Calculated properties

## hexagonal CoCu (P-6m2, #187), +2.25% (10-10) biaxial strain
PBEsol results
atomic volume: 11.3 Å^3/atom

## monoclinic TiSi2O6 (C2, #5), +0.75% (001) biaxial strain
PET-MAD-S 1.6 (machine-learned potential) results
atomic volume: 14.6 Å^3/atom

## hexagonal ReSSe (P6_3mc, #186)
PBE+D3(BJ) results
atomic volume: 17.9 Å^3/atom

## monoclinic GeSi3C3Sn (Pm, #6), +1.5% [001] uniaxial strain
PET-OMat-S (machine-learned potential) results
atomic volume: 14.4 Å^3/atom

## rhombohedral Sb2Te3 (antimony(III) telluride) (R-3m, #166)
PBE+D3(BJ) results
atomic volume: 31.5 Å^3/atom
experiment: volume 31.97 Å³/atom (302 K, diffraction)

## Sb2RuAlO6 (C2/m), at 3 GPa
PBEsol results
atomic volume: 11.4 Å^3/atom

## monoclinic In3GaP4 (Cm, #8), -0.75% (001) biaxial strain
PBE results
atomic volume: 24.8 Å^3/atom

## cubic AgCl (silver(I) chloride) (Pm-3m, #221)
PET-MAD-S 1.6 (machine-learned potential) results
atomic volume: 19.9 Å^3/atom
experiment: AgCl (Fm-3m): volume 21.33 Å³/atom (diffraction)

## triclinic KNiZr2F11 (P-1, #2)
PBE+U results
atomic volume: 15.1 Å^3/atom

## trigonal CdZnS2 (P-3m1, #164)
optB88-vdW results
atomic volume: 21.9 Å^3/atom

## cubic MoCo2Al (Fm-3m, #225), -3% [001] uniaxial strain
EAM (force field) results
atomic volume: 13.6 Å^3/atom

## tetragonal Al3GaTe4 (I422, #97), under 3 GPa pressure
PBEsol results
atomic volume: 24.3 Å^3/atom

## orthorhombic CdZrNi2In (Cmmm, #65), +1% [001] uniaxial strain
MACE-MPA-0 (machine-learned potential) results
remark: doubtful: it relaxed to a cell whose proportions differ from the given one's by over 8%
atomic volume: 17.5 Å^3/atom

## rhombohedral Hf3Nb2N5 (R-3m, #166), under 3 GPa pressure
LDA results
atomic volume: 10.7 Å^3/atom

## orthorhombic In7PAs3Sb3 (Imm2, #44), -2% (001) biaxial strain
PBE results
atomic volume: 31.4 Å^3/atom

## Ge7C (P-43m)
MACE-MPA-0 (machine-learned potential) results
atomic volume: 19.9 Å^3/atom